First-principles data

compound; symmetry; experiment; functional; formation energy [eV/atom]
LiAgBr2; I-42d; -; r2SCAN+rVV10; -1.0
Ba2TiO4 (barium titanium oxide); #42; Ba2TiO4 (P21/c): formation enthalpy -2243 kJ/mol; r2SCAN; -3.3
TiTcRuSb (titanium technetium ruthenium antimonide); #99; -; r2SCAN+rVV10; -0.4
Ca3NiC6 (calcium nickel carbide); #176; -; r2SCAN; -0.2
NbBe2B2; I4/mmm; -; r2SCAN; -0.5
SrO2; Pnma; SrO2 (I4/mmm): formation enthalpy -641.42 kJ/mol (298 K); r2SCAN+rVV10; -2.1
BaSn2S3; Cm; -; r2SCAN+rVV10; -1.2
Li-Mg-Cu-Be compound LiMgCuBe3; #166; -; r2SCAN; 0.0